compound & symmetry & system & experimental value & theory & enthalpy of formation [eV per atom] \\
\hline
Si7C4N4 & P3m1 & - & - & r2SCAN meta-GGA & -0.7 \\
Hf$_{2}$Nb$_{3}$Ni$_{6}$Ir$_{9}$ & R$\bar{3}$m & - & - & r2SCAN meta-GGA & -0.6 \\
As3S6I & P-1 & - & - & r2SCAN+D4 & -0.1 \\
NaAcHg$_{2}$ & Fm$\bar{3}$m & spin polarization neglected & - & r2SCAN meta-GGA & -0.5 \\
ThCoSn & P-62m & - & - & r2SCAN meta-GGA & -0.4 \\
K$_{2}$La$_{2}$O$_{2}$Br$_{5}$ & I4/mmm & - & - & r2SCAN meta-GGA & -2.5 \\
Tl3OI & Pnma & - & - & r2SCAN+rVV10 & -0.6 \\
Ag$_{5}$SbS$_{4}$Cl$_{2}$ & Amm2 & - & - & r2SCAN+rVV10 & -0.3 \\
Ca$_{3}$AlSb$_{3}$ & Cmce & - & - & r2SCAN+rVV10 & -1.0 \\
Ti$_{6}$N & P$\bar{3}$1c & - & - & r2SCAN meta-GGA & -0.6 \\
Zr$_{2}$Co$_{3}$Al & P$\bar{3}$m1 & - & - & r2SCAN meta-GGA & -0.4 \\
FePO$_{4}$ & Pna2$_{1}$ & - & FePO4 (phase not stated): formation enthalpy = -299.6 kcal/mol (298 K) & r2SCAN meta-GGA & -2.1 \\
LiClO2 & P42/ncm & - & - & r2SCAN meta-GGA & -0.8 \\
Zn$_{3}$As$_{2}$ & Pn$\bar{3}$m & - & Zn3As2 (I41/acd): formation enthalpy = -136.4 kJ/mol (emf of a molten-salt cell) & HSE06 hybrid DFT & 0.0 \\
HfZrSiO$_{6}$ & C2 & - & - & GGA-PBE & -3.2 \\
VOICl$_{6}$ & P$\bar{1}$ & - & - & r2SCAN+D4 & -1.0 \\
RbZnPO$_{4}$ & P2$_{1}$ & - & - & r2SCAN meta-GGA & -2.3 \\
Li$_{2}$NiGe & P6$_{3}$/mmc & - & - & r2SCAN meta-GGA & -0.3 \\
Mn5B2P & I4/mcm & - & - & GGA-PBE & -0.5 \\
Lu$_{2}$O$_{2}$(SeO$_{4}$) & C2/c & - & - & HSE06 hybrid DFT & -2.3 \\
HgSeS$_{2}$ & C2/c & - & - & r2SCAN meta-GGA & 0.0 \\
NbON & I4$_{1}$md & - & - & r2SCAN meta-GGA & -1.9 \\
Na$_{3}$W$_{2}$Br$_{9}$ & Cm & - & - & r2SCAN+rVV10 & -1.0 \\
Sc$_{2}$InCl$_{5}$F$_{2}$ & P2/m & - & - & r2SCAN+rVV10 & -2.7 \\